First-principles data

[hybrid DFT (HSE06)] Au2AsPO6 (space group Cm): net magnetization = 0.00 μ_B/atom
[DFT (r2SCAN)] ThIr₂P₂ (space group P4/nmm): mass density = 13.37 g/cm^3, formation energy with respect to competing phases = -20 meV atom⁻¹, energy of cohesion = 6.54 eV per atom, Fermi-level density of states = 0.24 per eV per atom
[r2SCAN+rVV10] Ba3Cd2Sb4 (space group C2/m): mean atomic volume = 34.8 Å³ per atom [lab value: volume = 34.31 Å³/atom (120 K, diffraction)]
[hybrid DFT (HSE06)] SrCaGe (space group Pnma): enthalpy of formation = -0.66 eV per atom
[hybrid DFT (HSE06)] HgCdS₂ (space group P4̄m2): calculated smallest valence-to-conduction band separation at the same k-point = 1.19 eV
[r2SCAN+rVV10] Na₃UCl₇ (space group P6₃mc): mean atomic volume = 24.7 Å³ per atom
[DFT (r2SCAN)] Mn₂Sn (space group P6₃/mmc): enthalpy of formation = -0.01 eV per atom
[DFT (r2SCAN)] MgFeAs (space group Pnma): enthalpy of formation = -0.34 eV per atom